First-principles data

antifluorite K₂O was studied in PBE0-1/3, where its theoretical smallest direct gap equals 5.049 eV.
Within LDA, InAl₄SbAs₄ [R3m, No. 160] is found to have a theoretical smallest direct gap of 0.684 eV.
Bi₂Te₃ [R3m, No. 160] was studied in sX-LDA, where its theoretical smallest direct gap equals 0.514 eV. Measurements on Bi2Te3 (R-3m) find a smallest direct gap of 0.18 eV.
Ga₂Te₅ [I4/m, No. 87] (-1.2% uniaxial strain along [001]) was studied in HSE, where its theoretical smallest direct gap equals 1.727 eV. In the lab, Ga2Te5 (I4/m) shows a smallest direct gap of 1.36 eV (film, optical absorption corrected for scattering).
CaZnPH [R3̄m, No. 166] was studied in rev-vdW-DF2, where its theoretical smallest direct gap equals 1.879 eV.
Mg5ZnS2Te4 [P3m1] was studied in r²SCAN, where its theoretical smallest direct gap equals 2.242 eV.
Within HSE, half-Heusler ZrRuTe (+0.8% uniaxial strain along [111]) is found to have a theoretical smallest direct gap of 1.860 eV, an E_strain of 0.696 meV/atom and a σ_uniaxial (tensile > 0) of 1.430 GPa.
skippenite (Bi2Se2Te) [R-3m] (at 1.5 GPa) was studied in r2SCANh, where its theoretical smallest direct gap equals 1.262 eV. Experiment gives Bi2Se2Te (alloy, R-3m) at ambient pressure a band gap of 0.25 eV (ARPES at 10-80 K).
Within HSE, InGaSTe₂ [Cc, No. 9] (-1.5% biaxial strain in the (001) plane, other dimensions held) is found to have a theoretical smallest direct gap of 2.122 eV.
K₄Be₄AsP₃ [Imm2, No. 44] was studied in HSE, where its theoretical smallest direct gap equals 1.640 eV.
Within HISS+SOC, CdGa₄P₄Se [R3m, No. 160] (+5.4% shear strain between [1-100] and [11-20]) is found to have a theoretical smallest direct gap of 2.277 eV.
Within GGA-PBEsol, BiCuSeO [P4/nmm, No. 129] (at 6 GPa) is found to have a theoretical smallest direct gap of 0.651 eV.
Na₂CuAsS₄ [I4̄2m, No. 121] (on the lattice of Na2CuSbS4) was studied in r²SCAN, where its theoretical smallest direct gap equals 0.935 eV.
Within LDA, Ba2AlNbO6 [Fm-3m] is found to have a theoretical smallest direct gap of 3.027 eV.
Within EV93, YAgTe₂ [P3̄m1, No. 164] is found to have a theoretical smallest direct gap of 1.318 eV.
Within HSE, h-MgO [P6₃/mmc, No. 194] (-1.5% biaxial strain in the (11-20) plane) is found to have a theoretical smallest direct gap of 5.149 eV, an E_strain of 3.274 meV/atom and a direction-averaged in-plane stress σip (positive for tension) of -3.023 GPa. When unstrained MgO (Fm-3m) is measured, the band gap is 7.77 eV (reflectance).